With PET-MAD-S 1.6 (machine-learned potential), we obtain for Mg2Cd3STe4 (space group Cm) (-2.4% uniaxial strain along [010]) a volume of 31.9 Å³/atom.
With PBE+D3, we obtain for zinc-blende GaSb (+1.6% uniaxial strain along [001]) a volume of 29.6 Å³/atom.
With GFN1-xTB (tight binding), we obtain for InGa2As3 (space group I-4m2) (-0.8% biaxial strain in the (001) plane) a volume of 24.4 Å³/atom.
Calculations on SiS₂ (space group P6₃/mmc) with LDA yield a volume of 17.1 Å³/atom. Experiment gives SiS2 (I-42d) a volume of 21.34 Å³/atom (diffraction).